Calculated properties

As measured, SiO2 (P42/mnm) has a highest zone-centre phonon of 966.2 cm⁻¹ (Raman). We ran non-SCC DFTB (tight binding) on silicon dioxide (SiO2) in Pna21 (remark: without LO-TO splitting) and found that its highest-frequency Γ mode without LO–TO splitting is 1176 cm-1.

We ran PET-OMAD-S (machine-learned potential) on La8Te in P-62m (remark: without LO-TO splitting) and found that its highest-frequency Γ mode without LO–TO splitting is 134 cm-1.